First-principles data

At the PBE+D3(BJ) level, NbWMo2S8 (P3m1) (-1% biaxial strain in the (0001) plane) shows a lattice constant a of 3.154 Å, a lattice constant c of 24.08 Å, a density of 5.803 g/cm³, a mean distance to the nearest neighbour of 2.410 Å, a shortest distance from W to its first shell of neighbours of 2.406 Å and a longest distance from W to its first shell of neighbours of 2.407 Å. According to PBEsol, SrMgOS (R3m) (at 8 GPa) has a computed band gap of 2.30 eV. According to PBEsol, hexagonal CeIrAs (P6$_3$/mmc, no. 194) has an energy of formation of -0.98 eV per atom. At the Stillinger-Weber (force field) level, wurtzite zinc telluride (remark: without LO-TO splitting) shows a top optical phonon of 280 cm⁻¹. Experiment gives ZnTe (zinc blende, F-43m) a highest zone-centre phonon of 177 cm⁻¹ (single crystal, 300 K, off-resonance Raman).